Simulation summary

When Co4AgCu3 in I4/mmm, tetragonal (+2.4% uniaxial strain along [001], other dimensions held) is calculated with DFT-PBE, the mean distance to the closest neighbouring atom is 2.512 Å, the minimum first-shell coordination distance d_min of Cu is 2.512 Å and the first-shell Cu bond distance (max.) is 2.730 Å. We ran PW91 on HfTa5N6 in P-6m2, hexagonal and found that its D(E) averaged from about 0.4 eV below to about 0.4 eV above E_F is 0.210 states/eV per atom. We ran LAK on YLuO3 in P3m1, trigonal and found that its calculated band gap is 4.85 eV. When GeSiN2O in Cm, monoclinic (-0.75% biaxial strain in the (100) plane) is calculated with DFT (LDA), the orientationally averaged effective hole mass (harmonic average) is 1.785 m₀. When YSc6N7 in C2/m, monoclinic (+1% biaxial strain in the (010) plane) is calculated with DFT-PBEsol, the first-shell Y bond distance (max.) is 2.350 Å and the lattice strain Δd/d_0 of the (010) planes is -0.461 %. We ran DFT-r2SCAN on Pb3Ga5 in C222, orthorhombic (on the lattice of Pb3Sn5) and found that its mean distance to the closest neighbouring atom is 2.856 Å and its average Ga-site bond length (6 nearest neighbors) is 2.937 Å. When Ga2BAs3 in Imm2, orthorhombic (-3% biaxial strain in the (010) plane, other dimensions held) is calculated with MACE-MPA-0 (machine-learned potential), the frequency of the lowest Γ-point optical mode (negative values denote imaginary frequencies) is 75.74 1/cm. When HfSSe in P3m1 (+1.5% biaxial strain in the (0001) plane) is calculated with rev-vdW-DF2, the frequency of the lowest Γ-point optical mode (negative values denote imaginary frequencies) is 105.4 1/cm. When Cd4Hg2SSe5 in P3m1 (+1% uniaxial strain along [0001], other dimensions held) is calculated with DFT-r2SCAN, the calculated direct gap E_g,dir is 0.236 eV. When KNi2PBr in I4mm, tetragonal is calculated with DFT-PBE, the D(E) averaged from about 0.2 eV below to about 0.2 eV above E_F is 0.711 states/eV per atom. When L11 PtPd (at 3 GPa) is calculated with LDA (VWN), the D(E) averaged from about 0.2 eV below to about 0.2 eV above E_F is 1.793 states/eV per atom and the mean carrier speed at the Fermi energy is 3.608 10⁵ m/s. We ran DFT (LDA) on InGaNAs in P3m1 and found that its cell volume per atom is 18.3 A^3/atom. We ran vdW-DF on wurtzite MgO in P63mc (+1.5% biaxial strain in the (11-20) plane) (remark: without LO-TO splitting) and found that its highest phonon wavenumber at q = 0 (without LO–TO splitting) is 515 1/cm. Measurements on unstrained MgO (rocksalt, Fm-3m) find a highest zone-centre phonon of 396 cm⁻¹ (single crystal, 300 K, infrared spectroscopic ellipsometry). When PbCaSn2O6 in P4/mmm, tetragonal is calculated with SevenNet-l3i5 (machine-learned potential), the heat of formation is -1.70 eV per atom. When Pt2Pd2GeNi in Pmmm, orthorhombic is calculated with DFT-PBEsol, the heat of formation is -0.10 eV per atom. When titanium(IV) oxide in P3121, trigonal (on the lattice of SnO2) is calculated with DFT-PBE (remark: without LO-TO splitting), the highest phonon wavenumber at q = 0 (without LO–TO splitting) is 941 1/cm. In experiments on unstrained TiO2 (rutile, P42/mnm), the highest zone-centre phonon is 826 cm⁻¹ (Raman).